Calculated properties

monoclinic Ag2HgSiOTe3 (No. 8) by PBEsol => cell volume per atom 27.4 Å3/atom
TiP2O6F2 (P-3) by rev-vdW-DF2 => cell volume per atom 13.1 Å3/atom
orthorhombic Hg3ZnS2Se2 (No. 35) by Stillinger-Weber (force field) => cell volume per atom 25.2 Å3/atom
rhombohedral BaMoH6 (No. 166) by r2SCAN (remark: doubtful: it relaxed to a cell whose proportions differ from the given one's by over 8%) => cell volume per atom 11.7 Å3/atom
orthorhombic AgS2TaO7 (No. 63), -0.8% biaxial strain in the (100) plane by r²SCAN+D3(BJ) => cell volume per atom 13.4 Å3/atom
monoclinic HfPt2Se4Te2 (No. 8), -1% biaxial strain in the (001) plane by r²SCAN+D3(BJ) => cell volume per atom 24.2 Å3/atom
orthorhombic Ru6Co6CuNi3 (No. 42) by r²SCAN+rVV10 => cell volume per atom 11.9 Å3/atom
trigonal Mg2Pb2SSe3 (No. 156) by MACE-MPA-0 (machine-learned potential) => cell volume per atom 32.3 Å3/atom
cubic La2AsN (No. 227) by PBEsol => cell volume per atom 22.8 Å3/atom
hexagonal Zr4PbC2Se (No. 187) by MACE-MPA-0 (machine-learned potential) => cell volume per atom 17.6 Å3/atom
Ba3CoC4 (C2/m) by r²SCAN+rVV10 => cell volume per atom 20.5 Å3/atom
alpha-quartz GeO2 (P3121), +1.5% uniaxial strain along [1-100] by HSE06 => cell volume per atom 14.2 Å3/atom; vs observed: unstrained GeO2 (P3221): volume 13.53 Å³/atom (diffraction)
tetragonal Au5In2Sn (No. 139) by PBEsol => cell volume per atom 19.4 Å3/atom
Ga4NAs3 (P3m1) by r2SCAN => cell volume per atom 19.8 Å3/atom
Mn3Fe3Co2Pt2 (P4mm) by BEEF-vdW (remark: doubtful: it relaxed to a cell whose proportions differ from the given one's by over 8%) => cell volume per atom 13.1 Å3/atom
monoclinic Fe2Pt3Pd2 (No. 12) by PBEsol => cell volume per atom 14.1 Å3/atom
Ti2Br5F (Amm2) by r²SCAN+D3(BJ) => cell volume per atom 27.2 Å3/atom
tetragonal FeRu2Rh (No. 119) by r2SCAN (remark: not the ground state) => cell volume per atom 13.3 Å3/atom
tetragonal BaIn6Pb2 (No. 123) by PET-OMAD-S (machine-learned potential) (remark: doubtful: it relaxed to a cell whose proportions differ from the given one's by over 8%) => cell volume per atom 29.8 Å3/atom
trigonal Ge3Si2C (No. 156), +2% biaxial strain in the (10-10) plane by PET-OMAD-S (machine-learned potential) => cell volume per atom 18.5 Å3/atom
trigonal W2MoSiC4 (No. 156), -2% biaxial strain in the (0001) plane by r2SCAN => cell volume per atom 11.8 Å3/atom
orthorhombic RhAuCu4 (No. 47) by r2SCAN => cell volume per atom 13.0 Å3/atom
trigonal PdNi6Au3Sn2 (No. 164) by PBEsol => cell volume per atom 13.8 Å3/atom
orthorhombic Ca2GeSb2 (No. 36) by PET-OMat-S (machine-learned potential) => cell volume per atom 29.6 Å3/atom